Q: What does rVV10 give for In4PAsSb2 [R3m]?
A: The calculated band-gap energy is 0.00 eV.

Q: What does PBE+D3(BJ) give for B4NPAs2 [Pmm2]?
A: The formation energy is 0.31 eV per atom.

Q: What does PBEsol give for βII-lithium orthovanadate (pressure: 12 GPa) (remark: doubtful)?
A: The harmonic mean of the directional hole effective masses is 1.900 m₀.

Task: estimate the revPBE result for Ag [Im-3m].
Answer: near-Fermi-level density of states (DOS, window half-width ≈ 0.2 eV) 0.287 states/eV per atom and Fermi velocity averaged over the Fermi surface 13.71 10⁵ m/s

Q: What does PBE give for Na4SnS4 [P-421c] (-1% uniaxial strain along [110])?
A: The mean transverse strain ε_trans is 0.185 %.

Task: estimate the PET-MAD-S 1.6 (machine-learned potential) result for PdAuSn8 [C222] (+0.8% biaxial strain parallel to (010)).
Answer: mean atomic volume 25.0 Å³/atom

Task: estimate the PBEsol result for K4ZnP2 [C2221].
Answer: mean atomic volume 30.5 Å³/atom
As measured, K4ZnP2 (R-3m) has a volume of 34.53 Å³/atom (diffraction).

Task: estimate the r2SCAN result for Ca3AsF3 [Pm-3m].
Answer: mean atomic volume 22.1 Å³/atom

Q: What does PBE give for Li2VSbO6 [P4/m]?
A: The formation energy is -1.82 eV per atom.

Task: estimate the PBEsol result for L12 Cu3Ag [Pm-3m] (+2% biaxial strain in the (001) plane, other dimensions held) (remark: doubtful).
Answer: Fermi velocity averaged over the Fermi surface 8.514 10⁵ m/s

Task: estimate the PBEsol result for Zn2C [Pnnm] (lattice parameters set to Cu2C values).
Answer: mean nearest-neighbour distance 1.948 angstrom and average of the 3 shortest interatomic distances from the Zn site 2.020 angstrom

Task: estimate the BLYP result for In5AlP6 [Cm].
Answer: electron effective mass m* 0.04 m₀

Q: What does PBEsol give for Al4Sb3Bi [Cm]?
A: The mass density is 4.730 g/cm³, the mean nearest-neighbour distance is 2.678 angstrom, the unit cell dimension a is 14.42 angstrom, the lattice constant b is 8.757 angstrom, the lattice constant c is 10.46 angstrom and the ∠(a, c) of the conventional cell is 133.5 °.

Task: estimate the HSE06@PBE result for SiGe [Imm2].
Answer: calculated band-gap energy 1.05 eV
As measured, Si0.5Ge0.5 (alloy, amorphous) has an optical gap of 1.45 eV (film, hydrogenated a-Si,Ge:H, about 50 at.% Ge, glow discharge, Tauc plot).

Task: estimate the rigid-ion Morse (force field) result for thortveitite (scandium disilicate) [C2/m] (+2% biaxial strain parallel to (001)).
Answer: mean atomic volume 11.9 Å³/atom
When unstrained Sc2Si2O7 (C2/m) is measured, the volume is 11.47 Å³/atom (diffraction).

Task: estimate the PET-OMat-S (machine-learned potential) result for PdNiGeSi [Pmn21] (+0.5% biaxial strain in the (100) plane).
Answer: strain energy per atom 0.214 meV atom⁻¹ and direction-averaged in-plane stress σip (positive for tension) 0.500 GPa